compound  space group  system  functional  cell volume per atom [Å3/atom]  expt.
CdSc2S4  Ama2  -  DFT-LDA  21  -
Cl1 Cu1 Ga1 P1  R3m  +1.5% [0001] uniaxial strain  PET-MAD-S 1.6 (machine-learned potential)  20  -
Ni1 O3 Zn2  P-3m1  (0001) in-plane biaxial strain of -1%  PET-OMat-S (machine-learned potential)  10  -
rock-salt NaF  Fm-3m  -  DFT (PBE)  13  volume = 12.49 Å³/atom (341 K, diffraction)
ordered Sn<sub>1.5</sub>Si<sub>0.5</sub>C  P3m1  -  DFT-LDA  18  -
Al1 Co1 Cu1 W1  P4mm  +1% [100] uniaxial strain  r2SCAN meta-GGA  13  -
cubic ZnSe  -  (111) in-plane biaxial strain of +2%  DFT (PBE)  24  unstrained ZnSe (F-43m): volume = 22.76 Å³/atom (diffraction)
Rb4 S4 V1  P-43m  (110) in-plane biaxial strain of -2%  MACE-MPA-0 (machine-learned potential)  32  -
ordered Cs<sub>0.5</sub>Rb<sub>0.5</sub>F  R-3m  -  PBE+D3  26  -
Ba1 Y2 Zr1  P-6m2  -  PET-MAD-S 1.6 (machine-learned potential)  34  -
stannite Cu2ZnGeSe4  I-42m  at 2 GPa  PET-MAD-S 1.6 (machine-learned potential)  21  Cu2ZnGeSe4 (I-42m) at ambient pressure: volume = 21.73 Å³/atom (diffraction)
diamond cubic Sn  -  +0.8% [001] uniaxial strain  PET-OMAD-S (machine-learned potential)  35  unstrained Sn (Fd-3m): volume = 34.19 Å³/atom (diffraction)
Ge2 Nb1 Si2 Ti3  Pmmm  -  DFT (PBE)  16  -
Mn1 Se1 Te1  P2<sub>1</sub>/c  -  PET-OMat-S (machine-learned potential)  19  -
Ge7Si  P3m1  -  DFT (PBEsol)  23  -
SnGeSi2S8  P3  -  DFT (PBE)  32  -